Calculated properties

Pb2CdSnSe4 (R3m), +0.8% uniaxial strain along [0001] / HSE / calculated band gap: 0.69 eV
RuGa2 (Fddd), +1.5% biaxial strain in the (001) plane / CAM-B3LYP / calculated band gap: 2.84 eV; vs experiment: unstrained RuGa2 (Fddd): optical gap 0.85 eV (298 K)
Au2HgGeS2Se2 (C2) / HSE / calculated band gap: 2.69 eV
Cd2SnZn2Te5 (Imm2) / DSH / calculated band gap: 1.60 eV
RbNa2TaSe4 (I-42m) / HSE / calculated band gap: 2.90 eV
Ag2GaAlO4 (P-6m2) / r²SCAN / calculated band gap: 1.41 eV
BaSr2O3 (Immm) / AM05 / calculated band gap: 2.43 eV
GaPSe4 (P-42c) / LDA (remark: doubtful: it relaxed to a cell whose proportions differ from the given one's by over 8%) / calculated band gap: 1.31 eV
Ca3Cu2Zn2P4 (P-3m1) / MN15 / calculated band gap: 2.15 eV
rock-salt magnesium telluride / LDA / calculated band gap: 0.38 eV; vs experiment: MgTe (phase not stated): band gap 3.49 eV
Ca3CuAl3Si2 (P-62m) / HSE / calculated band gap: 0.00 eV
IrCu (P4/nmm) / MN12-SX / calculated band gap: 0.00 eV
BaCaGe4S10 (P1) / HSE / calculated band gap: 1.77 eV
TaVWSi6 (Fmm2) / HSE12s / calculated band gap: 0.00 eV
MnCrB2 (Amm2) / HISS / calculated band gap: 0.00 eV
FrRbK2OI2 (I4mm) / DSH / calculated band gap: 4.27 eV
TiAg2In4 (P4/mmm) / HSE / calculated band gap: 0.00 eV
Ta2MoN3 (R32), +2% uniaxial strain along [0001] / HSE / calculated band gap: 0.00 eV
ordered In0.5Ga0.5P (P3m1), -1.5% uniaxial strain along [1-100] / HSE / calculated band gap: 1.46 eV; vs experiment: unstrained In0.5Ga0.5P (alloy, F-43m): band gap 1.9 eV (298 K, direct, random alloy (disordered Ga/In))
HSbS2 (C2/m), +1.6% biaxial strain in the (010) plane / DD-PBE0+SOC / calculated band gap: 1.98 eV
ordered In0.75Ga0.25P (Pmm2) / r2SCAN+D4 / calculated band gap: 1.24 eV; vs experiment: In0.75Ga0.25P (P63mc): band gap 1.6 eV (nanostructure, 10 K, photoluminescence assigned to band-to-band emission)
BiSeBr (P63mc) / r2SCAN+D3(BJ) / calculated band gap: 1.59 eV; vs experiment: BiSeBr (Pnma): optical gap 1.5 eV (light polarised E parallel to c)
ordered Mg0.2Cd0.8Te (I-4m2), -2% biaxial strain in the (001) plane / HSE / calculated band gap: 1.79 eV
Co2HfSi2 (I4/mmm), +2.4% shear strain between [100] and [001] / HSE / calculated band gap: 0.00 eV